Sr₄Ga₂SiGeN₂ (Pm, no. 6) by GGA-PBEsol => modulus of rigidity (Hill average) 34.53 GPa, Hill Young's modulus E_H 85.27 GPa, highest zone-center phonon frequency of the computed cell 618.8 cm^-1, mixing enthalpy with respect to P21/m Sr₂GaGeN and P21/m Sr₂GaSiN 0.171 meV per atom, Poisson's ratio ν_H in the Hill approximation 0.234, longitudinal wave speed c_L in a polycrystal 4.685 km/s
In₂SnBr₂I₂ (P1̄, no. 2) by GGA-PBEsol => calculated widest band gap in the vicinity of the Fermi level 1.038 eV, calculated HOMO-LUMO energy gap ΔE_HL 1.038 eV
Ni₃PdAu₂Zn₂ (Fmmm, no. 69) by GGA-PBEsol => magnetic moment per atom 0.11 Bohr magnetons per atom
Nb₄Sn₃ (I4/mmm, no. 139) by mBEEF => density of states N(E) averaged over approximately E_F ± 0.2 eV 0.649 states/eV per atom
rutile-type molybdenum(IV) oxide(110) slab, thickness t = 13.9 Å by HSE06 => density of states N(E) averaged over approximately E_F ± 0.2 eV 0.308 states/eV per atom
Nb₂Au(100) slab (P4/nmm, no. 129), thickness t = 6.7 Å by r2SCAN+rVV10 => E_vac − E_F 3.85 eV
SrTeSe (Cc) by HSE06 => calculated VBM–CBM gap 1.15 eV
Ge₂AlTaO₆ (R3, no. 146), nanosheet, number of layers: 2 by vdW-DF-C09 (remark: doubtful) => VBM depth below vacuum 5.48 eV
Nb₂Mo₃(101̄1) slab (R3̄m, no. 166), thickness t = 11.2 Å by HSEsol => E_vac − E_F 3.37 eV
Ti₅WRu₆ (Immm, no. 71) by r2SCAN+SOC => density of states N(E) averaged over approximately E_F ± 0.4 eV 0.662 states/eV per atom
ilmenite-type cobalt titanium trioxide(0001) slab, thickness t = 13.8 Å by GGA-PBEsol => average nearest-neighbour interatomic distance 1.887 Å, slab thickness between the outermost nuclei 12.12 Å, minimum atomic pair distance r_min 1.824 Å
RhPdZnAl(110) slab (P4mm, no. 99), thickness t = 6.4 Å by GGA-PBEsol => E_vac − E_F 4.82 eV
β-trilithium tantalate, S(O) (site 4 of 4), site fraction 1/16 by evGW@r2SCAN => calculated widest band gap in the vicinity of the Fermi level 5.886 eV, calculated HOMO-LUMO energy gap ΔE_HL 5.886 eV [measured: undoped Li3TaO4 (C2/c): smallest direct gap = 4.85 eV (diffuse reflectance)]
Ag₄CdGe₂S₇ (Cc, no. 9), P(S) (site 2 of 7), site fraction 1/14 by GGA-PBEsol (remark: doubtful: the moment doesn't fit the electron count, so bands are partly filled on this k-mesh) => calculated widest band gap in the vicinity of the Fermi level 0.226 eV, calculated HOMO-LUMO energy gap ΔE_HL 0.000 eV
Tl₅BiTe₄, (110)-oriented slab, ~9 Å thick, indexed on the ordered crystal's axes, outermost Tl replaced by Ag by HSE12s => calculated VBM–CBM gap 1.27 eV
LaPtGe₂(001) slab (Cmcm, no. 63), thickness t = 6.6 Å by HISS => density of states N(E) averaged over approximately E_F ± 0.2 eV 0.560 states/eV per atom